## As3 Ga1 In2 (I-4m2)
DFT-LDA results
remark: without LO-TO splitting
maximum zone-center phonon frequency (no LO-TO splitting): 244 1/cm

## AgMnInF6 (P321)
PBE+U results
V/N: 15 Å3/atom

## C1 Ge5 (P-62m)
DFT (PBE) results
remark: without LO-TO splitting
maximum zone-center phonon frequency (no LO-TO splitting): 838 1/cm

## Br4 C1 Mg4 (I4/mmm), under an applied pressure of 6 GPa
GLLB-SC results
m_e*: 0.22 m_e

## C1 Ge2 O6 (C222), under an applied pressure of 2.5 GPa
DFT (PBE) results
V/N: 13 Å3/atom

## Ag1 Ti2 (I4/mmm), +3% uniaxial strain parallel to [110]
DFT (PBEsol) results
calculated band-gap energy: 0.0 eV

## Ba3 O9 Sn1 Ti2 (Cmmm)
PBEsol+U results
remark: doubtful
hole eff. mass (directional harmonic avg.): 1.136 m_e

## O4 Si1 Zr1 (R-3m), under an applied pressure of 2 GPa
PET-OMat-S (machine-learned potential) results
V/N: 22 Å3/atom
lab value: O4 Si1 Zr1 (I41/amd) at ambient pressure: volume = 10.88 Å³/atom (diffraction)

## O9 Te2 V2 (Fdd2), (001)-plane biaxial strain: +1%
DFT (PBE) results
remark: doubtful
hole eff. mass (directional harmonic avg.): 3.034 m_e

## Si5 Sn1 (P-3m1), in the GeSi5 lattice
GFN1-xTB (tight binding) results
remark: without LO-TO splitting
maximum zone-center phonon frequency (no LO-TO splitting): 515 1/cm

## Cl1 I1 Ni1, two-dimensional crystal, biaxial in-plane strain ε = +1.2%
DFT (PBEsol) results
remark: doubtful
work function φ: 4.8 eV

## Ge1 Hf1 O6 Sr2 (Fm-3m), under an applied pressure of 5 GPa
PET-OMAD-S (machine-learned potential) results
G_Hill: 113.2 GPa
Young's modulus E in the Hill approximation: 285.3 GPa
stiffness matrix element C11: 365.8 GPa
stiffness matrix element C12: 114.9 GPa
stiffness matrix element C44: 105.7 GPa

## orthorhombic SrRuO3, -2% uniaxial strain parallel to [001]
DFT (PBEsol) results
V/N: 12 Å3/atom
lab value: unstrained SrRuO3 (Pnma): volume = 12.08 Å³/atom (diffraction)

## Al1 N3 Sc1 Y1 (Cm)
r2SCAN meta-GGA results
formation enthalpy: -1.7 eV atom⁻¹

## K1 La1 O6 Ti1 Zr1 (I-4), (001)-plane biaxial strain: +3%
r2SCAN meta-GGA results
calculated band-gap energy: 2.8 eV

## Ga3Al2N5 (R3m)
r2SCAN meta-GGA results
cell length a: 3.147 Å
c: 38.56 Å
density: 5.018 g/cc
mean nearest-neighbor separation: 1.915 Å

## Al4 Co4 Dy3 (I-43m)
DFT (PBE) results
cell length a: 7.290 Å

## Ca2NbSnO6 (I4/m), at 2.5 GPa
DFT (PBEsol) results
density of states within about 0.2 eV of the Fermi energy: 0.650 states/eV per atom

## Ag2 Cu8 Ta1 Y1 (R3m), (0001)-plane biaxial strain: -2%
DFT (PBE) results
V/N: 14 Å3/atom

## Al2 Ga1 In1 N4 (P-4m2)
DFT (PBE) results
V/N: 12 Å3/atom

## As1 Nb1 P1 Ta1 (Pmm2)
MACE-MPA-0 (machine-learned potential) results
V/N: 17 Å3/atom

## B2 Cu2 O6 Sr1 (I4/mcm), (100)-plane biaxial strain: +2%
RPBE+U results
remark: not the ground state; doubtful
net magnetization: 0.2 μB/atom

## Ge1 Nb1 S8 Si1 Y1 (I-4m2)
DFT-LDA results
lowest ω_opt(Γ) (< 0 if imaginary): -75.36 1/cm

## Ag2 O6 W1 Zr1 (R-3)
HSE06@PBE results
calculated band-gap energy: 3.2 eV

## Cr1 Se2 V1 (C2/m), +2% biaxial strain in (001), no Poisson relaxation
SevenNet-l3i5 (machine-learned potential) results
remark: doubtful
energy relative to the unstrained structure: 7.450 meV per atom
mean in-plane normal stress in the tension-positive convention: 3.214 GPa

## CuPt-ordered InAlP2 (R3m)
DFT (PBEsol) results
cell length a: 4.010 Å
c: 19.66 Å
density: 3.708 g/cc
mean nearest-neighbor separation: 2.408 Å
shortest center-to-vertex distance in the In coordination polyhedron: 2.500 Å
first-shell In bond distance (max.): 2.546 Å

## Ge1 Se3 Sn1 Te1 (P3m1)
PBE+D3(BJ) results
V/N: 25 Å3/atom

## TiO2 (P3221), -0.8% biaxial strain in the (0001) plane
PET-OMAD-S (machine-learned potential) results
energy relative to the unstrained structure: 0.493 meV per atom
mean in-plane normal stress in the tension-positive convention: -0.502 GPa

## NbOTe (Cmmm)
WC results
remark: doubtful: it includes the strain energy of another functional's geometry
formation enthalpy: -1.3 eV atom⁻¹

## Ge1 Mg1 N2 (P3m1)
PET-OMat-S (machine-learned potential) results
lowest ω_opt(Γ) (< 0 if imaginary): 141.3 1/cm

## RbPbBr2I (P4/mmm)
DFT (PBE) results
remark: without LO-TO splitting
maximum zone-center phonon frequency (no LO-TO splitting): 86 1/cm

## S5 Se3 Sn4 (P3m1), (0001)-plane biaxial strain: +0.8%
HSE06@PBE results
calculated minimum direct band gap: 1.614 eV
lab value: unstrained SnS1.25Se0.75 (alloy, P-3m1): optical gap = 1.71 eV (300 K, piezoreflectance)